Calculated properties

Crystal & Space group & experiment & Theory & Remark & Net moment [μB/atom] \\
\hline
Na2Pb3S4 & No. 166 & - & r2SCAN+rVV10 & - & 0.0 \\
SrMg2N2 & P-3m1 & - & DFT (r2SCAN) & - & 0.0 \\
MnCo3 & Fm-3m & Co0.75Mn0.25 (alloy, Fm-3m): saturation moment per atom 0.5 μB (magnetisation) & DFT (r2SCAN) & - & 2.3 \\
C5CrTi4 & No. 166 & - & revTPSS & - & 0.0 \\
Pt5Be4Cd & P4/mmm & - & DFT (LDA) & - & 0.0 \\
Cu6TiZn & No. 25 & - & r2SCAN+rVV10 & the magnetic order is undecided & 0.1 \\
Hf6NZn6 & No. 227 & - & r2SCAN+rVV10 & the magnetic order is undecided & 0.1 \\
CsSmCdTe3 & Cmcm & - & HSE06+D3 & 4f moments left out & 0.0 \\
BaF10Te2 & No. 15 & - & r2SCAN+rVV10 & - & 0.0 \\
AsCa2Rh2 & No. 43 & - & r2SCAN+rVV10 & - & 0.0 \\
Sc4Sb3S & Cmmm & - & r2SCAN+rVV10 & - & 0.0 \\
La7O30Ta3W4 & No. 2 & - & r2SCAN+rVV10 & - & 0.0 \\